MACE-MPA-0 (machine-learned potential) predicts that Au6In5 (space group C2/m) has a K_0 of 63 GPa.
DFT-r2SCAN predicts that Ca3SbBrCl2 (space group P4/mmm, #123) has a K_0 of 34 GPa.
PET-OMat-S (machine-learned potential) gives Ir3Ni4 (space group C2/m) a K_0 of 257 GPa.
DFT-r2SCAN gives NiPt2Hf3Si3 (space group P3m1, #156) a K_0 of 172 GPa.
HSE03 predicts that Lu2MgS3 (space group P-3m1, #164) has a K_0 of 92 GPa.
PET-OMAD-S (machine-learned potential) gives AuAsTe (space group C2/c, #15) (remark: doubtful: it relaxed to a cell whose proportions differ from the given one's by over 8%) a K_0 of 40 GPa.
PET-MAD-S 1.6 (machine-learned potential) gives W2Nb2CN2 (space group C2, #5) (C2-ordered) a K_0 of 294 GPa.
DFT-PBEsol predicts that Bi2AuAgSr2 (space group P-4m2, #115) has a K_0 of 48 GPa.
DFT-r2SCAN gives ZnZrMg (space group P4/nmm, #129) a K_0 of 70 GPa.
PET-MAD-S 1.6 (machine-learned potential) predicts that Ca4ZnPb2 (space group R-3m) (on the lattice of Ca4HgPb2) has a K_0 of 28 GPa.
DFT-PBEsol predicts that A15 Zr3Sn (space group Pm-3n) has a K_0 of 111 GPa.
HSE03 predicts that Pd2ZrMg (space group Fm-3m, #225) has a K_0 of 128 GPa.
PET-OMat-S (machine-learned potential) predicts that Ni2LiAs2 (space group I4/mmm, #139) has a K_0 of 79 GPa.
DFT-HSE06 predicts that Rh2Al2Si (space group P-3m1) has a K_0 of 185 GPa.
PET-OMat-S (machine-learned potential) gives ZrCaSeO6 (space group P312, #149) a K_0 of 96 GPa.
PET-MAD-S 1.6 (machine-learned potential) predicts that PbSi4C4Sn (space group Cm, #8) has a K_0 of 136 GPa.
DFT (LDA) predicts that cesium-I has a K_0 of 6 GPa. Experiment gives Cs (Im-3m) a bulk modulus of 2 GPa (measurement temperature between 1 and 300 K).
PET-OMat-S (machine-learned potential) gives AlRu5Ti4 (space group P4/mmm, #123) a K_0 of 203 GPa.
PET-OMat-S (machine-learned potential) predicts that CoPd6Fe (space group P4/mmm, #123) has a K_0 of 144 GPa.
PET-MAD-S 1.6 (machine-learned potential) predicts that Zn3MgS2Se2 (space group Pmm2, #25) (lattice parameters set to CdZn3S2Se2 values) has a K_0 of 57 GPa.
PET-OMat-S (machine-learned potential) gives Ga2SSe2 (space group Cc, #9) a K_0 of 25 GPa.
DFT-r2SCAN gives MnMoP2 (space group P63/mmc) (remark: doubtful) a K_0 of 150 GPa.
PET-MAD-S 1.6+D3(BJ) (machine-learned potential) gives In4Ga2Se5S (space group P3m1) a K_0 of 31 GPa.
DFT-PBEsol predicts that nickel monosilicide (space group P4/mmm, #123) has a K_0 of 196 GPa. Experiment gives NiSi (Pnma) a bulk modulus of 165 GPa (powder, 300 K, synchrotron X-ray diffraction in a diamond anvil cell).